Computed values

formula; space group; measured; functional; remark; volume [Å³/atom]
ordered HgSe₀.₅Te₀.₅; P3m1; -; PET-OMat-S (machine-learned potential); -; 33.9
gamma-GaSe; -; GaSe (P63/mmc): volume 24.24 Å³/atom (diffraction); PBE+D3(BJ); -; 24.5
CuPt-ordered In₀.₅Al₀.₅P; -; -; PBE+D3(BJ); -; 22.9
Fe5Ni3B4; Pm; -; PBE; -; 9.0
Nb₅SbO₆; I4/mmm; -; MACE-MPA-0 (machine-learned potential); -; 13.5
FeNaF₃; Cmcm; volume 11.95 Å³/atom (300 K, diffraction); PET-OMat-S (machine-learned potential); -; 12.4
C14 Laves phase NbFe2; P63/mmc; -; SevenNet-l3i5 (machine-learned potential); -; 13.0
PrNi2B2C; I4/mmm; -; SevenNet-l3i5 (machine-learned potential); -; 11.5
rhombohedral Al₄C₃; -; volume 11.42 Å³/atom (diffraction); PBEsol; -; 11.5
Sr2ZnN2; Fmmm; Sr2ZnN2 (I4/mmm): volume 19.24 Å³/atom (diffraction); PBEsol; doubtful: it relaxed to a cell whose proportions differ from the given one's by over 8%; 18.6
ZnLi₂; R3m; -; PET-OMat-S (machine-learned potential); -; 16.6
TiHfGe₂O₈; Pm; -; SevenNet-0 (machine-learned potential); -; 17.3
YSc4AlInN7; Cm; -; PBEsol; -; 11.5
PtZrSi₂; Pmc2₁; -; PET-OMat-S (machine-learned potential); doubtful: it relaxed to a cell whose proportions differ from the given one's by over 8%; 16.9
Zn₂Hg₂CdTe₅; Imm2; -; PET-OMat-S (machine-learned potential); -; 33.7
Mg3Zn2O5; Immm; -; MACE-MPA-0 (machine-learned potential); -; 9.9
Ti₂PbSrO₆; Fm3̄m; -; r²SCAN; -; 12.1
ordered Si₀.₅Sn₀.₅; Imm2; -; PET-OMat-S (machine-learned potential); -; 27.8
hcp Pd; -; Pd (Fm-3m): volume 14.71 Å³/atom (diffraction); PBE; -; 15.4
BaSrScTaO6; F-43m; -; SevenNet-l3i5 (machine-learned potential); -; 14.0
GeSi₅; P2₁/m; -; PBEsol; -; 20.6
Sn₂GeSi₅C₄; Pm; -; PBE; -; 15.2
TaW₇; P4̄m2; -; PET-OMAD-S (machine-learned potential); -; 16.2
FeIrCe₂Si₂; P4̄m2; -; PBEsol; -; 18.4